Simulation summary

Compound & Space group & System & Theory & Remark & Result & experiment \\
\hline
Lu₄Ir₂AgAuC₂ & No. 139 & shear strain of +2.25% between the [100] and [001] directions & vdW-DF-C09 & - & N(E) within ~0.2 eV of E_F 0.275 states/eV per atom & - \\
θ-Al₂O₃ & - & -0.5% [010] uniaxial strain & r2SCAN meta-GGA & - & frequency of the lowest Γ-point optical mode (negative values denote imaginary frequencies) 196.2 cm⁻¹; direction-averaged optical dielectric constant 2.971; direction-averaged n(0) 1.724 & unstrained Al2O3 (phase not stated): electronic permittivity = 3.13 (square of refractive index), refractive index = 1.76 (mean index) \\
WO2 & P21/c & - & r2SCAN meta-GGA & - & average volume per atom 9.9 Å³ per atom & volume = 11.09 Å³/atom (diffraction) \\
Cr2PdNi3P3 & Amm2 & - & SevenNet-l3i5 (machine-learned potential) & - & G_VRH 51.33 GPa; Young's modulus (Voigt–Reuss–Hill average) 142.0 GPa; Γ-point frequency of the computational cell's topmost phonon branch 368.1 cm⁻¹; mixing energy relative to PdNiP and CrNiP in the P6̄2m structure -5.089 meV per atom; Poisson's ratio ν_H in the Hill approximation 0.383; longitudinal wave velocity of the polycrystalline aggregate 5.992 km/s & - \\
gamma-Nb₄N₃ & - & - & DFT (PBEsol) & without LO-TO splitting & highest-frequency Γ mode without LO–TO splitting 619 cm⁻¹ & - \\
Rb2MnSnS4 & I-42m & - & N12 & - & net spin moment 0.00 Bohr magnetons per atom & - \\
In₅PSb₄ & No. 160 & - & BEEF-vdW & - & average volume per atom 35.2 Å³ per atom & - \\
CaNb₂O₆ & No. 12 & -1% (001) biaxial strain & MACE-MPA-0 (machine-learned potential) & - & strain energy per atom 1.782 meV per atom; ⟨σ_∥⟩ (tension positive) -1.988 GPa & - \\